{"compound": "CaZnO2", "space_group": "Pnma", "system": "(001) surface, 16.0 Å film", "method": "HISS", "E_vac − E_CBM [eV]": 3.59}
{"compound": "Ba2SrS3(10-10) slab", "space_group": "P-3m1", "system": "d_slab = 7.6 Å", "method": "SCAN", "E_vac − E_CBM [eV]": 2.38}
{"compound": "Bi2InS4I", "space_group": "C2/m", "system": "(010) surface, 7.9 Å film", "method": "hybrid DFT (HSE06)", "E_vac − E_CBM [eV]": 3.72}
{"compound": "InGa3N2As2(11-20) slab", "space_group": "R3m", "system": "d_slab = 9.1 Å", "method": "HSE12s+SOC", "E_vac − E_CBM [eV]": 4.38}
{"compound": "Sn2HgS3", "space_group": "I4/mmm", "system": "(100) surface, 8.1 Å film", "method": "hybrid DFT (HSE06)", "E_vac − E_CBM [eV]": 3.33}
{"compound": "ordered PbS0.2Te0.8(010) slab", "space_group": "C2/m", "system": "d_slab = 9.0 Å", "method": "HSEsol+SOC", "E_vac − E_CBM [eV]": 3.88}
{"compound": "Bi5SbSe3Te6", "space_group": "Cm", "system": "2D slab, 2-layer", "method": "rev-vdW-DF2", "remark": "doubtful", "E_vac − E_CBM [eV]": 5.04}
{"compound": "ordered SnS1.2Se0.8", "system": "substitutional nitrogen on the sulfur site (NS) (site 2 of 3) in a sheet, 1 of 12 replaced", "method": "r2SCAN+rVV10", "remark": "doubtful", "E_vac − E_CBM [eV]": 5.58}
{"compound": "Na2ZnPH", "space_group": "P21/m", "system": "(100) surface, 17.9 Å film", "method": "DFT (PBEsol)", "E_vac − E_CBM [eV]": 1.09}
{"compound": "Mg3Zn3S5Se(010) slab", "space_group": "Cm", "system": "d_slab = 17.7 Å", "method": "HSE12", "E_vac − E_CBM [eV]": 2.93}
{"compound": "Sr2GaNbO6", "space_group": "I4/m", "system": "(100) surface, 5.5 Å film", "method": "N12", "E_vac − E_CBM [eV]": 1.45}
{"compound": "ordered AlP0.4Sb0.6(100) slab", "space_group": "Imm2", "system": "d_slab = 8.3 Å", "method": "sX-LDA", "E_vac − E_CBM [eV]": 4.26}
{"compound": "Al2BPAs2", "space_group": "P3m1", "system": "(11-20) surface, 5.6 Å film", "method": "DFT (PBEsol)", "E_vac − E_CBM [eV]": 4.45}
{"compound": "gamma-indium monoselenide", "system": "2D slab, 3-layer", "lab value": "InSe (layered, R3m): electron affinity 4.45 eV (few layers)", "method": "r2SCAN+rVV10", "E_vac − E_CBM [eV]": 4.56}
{"compound": "BaSrMgAs2(100) slab", "space_group": "Cmc2_1", "system": "d_slab = 9.0 Å", "method": "HISS+SOC", "E_vac − E_CBM [eV]": 2.58}
{"compound": "ZrSSe", "space_group": "P2/m", "system": "sheet, 2 layers", "method": "rVV10", "E_vac − E_CBM [eV]": 5.47}